Computed values

- SnGeO4 [P21/c]: GGA-PBEsol calculated minimum direct energy gap 0.692 eV
- KI, slab cut parallel to the (001) plane, ca. 11 Å thick: GGA-PBEsol calculated minimum direct energy gap 3.872 eV
- SrHBr [P4/nmm], (100) facet, 10.5 Å thick: HSE06@PBE calculated minimum direct energy gap 4.678 eV
- CuPt-ordered AlGaAs₂ [R3m], (11-20) facet, 12.2 Å thick: HSE06@PBE calculated minimum direct energy gap 1.769 eV
- cubic GaSb, (110) facet, 17.6 Å thick: GGA-PBE calculated minimum direct energy gap 0.371 eV [observed: bulk GaSb (zinc blende, F-43m): band gap = 0.81 eV (0 K, temperature-dependent photoluminescence)]
- Mg₂SnO₄ [Pbam], (100) facet, 10.4 Å thick: PBEsol+D3 calculated minimum direct energy gap 1.774 eV
- LaBC [I4mm], (100) facet, 8.0 Å thick: r²SCAN calculated minimum direct energy gap 0.821 eV
- YNbO₄ [P2/c], (001) facet, 10.6 Å thick: HSE06@PBE calculated minimum direct energy gap 5.593 eV [observed: bulk YNbO4 (monoclinic fergusonite, C2/c): band gap = 4.55 eV (powder, UV-vis diffuse reflectance)]